{"compound": "Cu2HgSiSTe3", "space_group": "Cm", "method": "LDA", "mean atomic volume [Å3/atom]": 24.6}
{"compound": "rock-salt CaO", "system": "-1% isotropic strain within the (111) plane", "method": "PET-OMAD-S (machine-learned potential)", "mean atomic volume [Å3/atom]": 13.3, "observed": "unstrained CaO (Fm-3m): volume = 13.92 Å³/atom (298 K, diffraction)"}